Computed values

1. RuCuAl3 in I4mm: DFT-PBEsol density of states within about 0.2 eV of the Fermi energy 0.283 states/eV per atom
2. HfCuSiAs in P4/nmm, +2.25% shear strain between [001] and [100]: rMGGAC (remark: doubtful: the run may have ended in a false, metastable or unconverged electronic or spin state) density of states within about 0.2 eV of the Fermi energy 0.154 states/eV per atom
3. Ti5ZnTl2 in I4/mmm: MS2 density of states within about 0.2 eV of the Fermi energy 1.038 states/eV per atom
4. Sc2TiO in P63/mmc, +2% biaxial strain in the (0001) plane, other dimensions held: DFT-PBEsol density of states within about 0.2 eV of the Fermi energy 0.882 states/eV per atom, ΔE vs. the undeformed cell 10.17 meV/atom, average in-plane normal stress (+ tensile, − compressive) 5.282 GPa
5. Rb3RhO4 in I4/mmm: PBEsol+SOC density of states within about 0.2 eV of the Fermi energy 0.554 states/eV per atom, largest local spin magnetic moment μ_spin 0.880 Bohr magnetons, max. abs. orbital moment on a single atom 0.009 Bohr magnetons
6. LaLi3Al2 in P6/mmm, -0.5% uniaxial strain along [11-20]: DFT-r2SCAN (remark: doubtful: the cells may differ in a second way, such as a distortion that only some of them made, so their differences needn't come from the stated change) density of states within about 0.2 eV of the Fermi energy 0.777 states/eV per atom
7. CdSnO2 in I-42d: DFT-PBEsol density of states within about 0.2 eV of the Fermi energy 0.197 states/eV per atom
8. Ru5Pt3 in C2/m: DFT-r2SCAN density of states within about 0.2 eV of the Fermi energy 1.088 states/eV per atom
9. γ′-Ni3Al, biaxial ε∥ = -2%, (001) plane: AM05 density of states within about 0.2 eV of the Fermi energy 0.961 states/eV per atom, mean Fermi speed 2.308 10⁵ m/s, near-EF spin polarization -33.07 %, largest local spin magnetic moment μ_spin 0.218 Bohr magnetons [experiment: unstrained Ni3Al (cubic Cu3Au type (L1_2), Pm-3m): ordered moment = 0.075 μB (for Ni, magnetisation)]
10. FeRh in Pmma: PBEsol+SOC (remark: not the ground state) density of states within about 0.2 eV of the Fermi energy 1.570 states/eV per atom, largest local spin magnetic moment μ_spin 1.993 Bohr magnetons, max. abs. orbital moment on a single atom 0.073 Bohr magnetons [experiment: FeRh (CsCl structure, Pm-3m): ordered moment = 3 μB (for Fe, neutron scattering)]
11. Cd6Au in R-3: DFT-r2SCAN density of states within about 0.2 eV of the Fermi energy 0.260 states/eV per atom
12. RuNi2Ga in P4/mmm, on the lattice of FeNi2Ga: DFT-HSE06 density of states within about 0.2 eV of the Fermi energy 0.320 states/eV per atom, near-EF spin polarization -32.25 %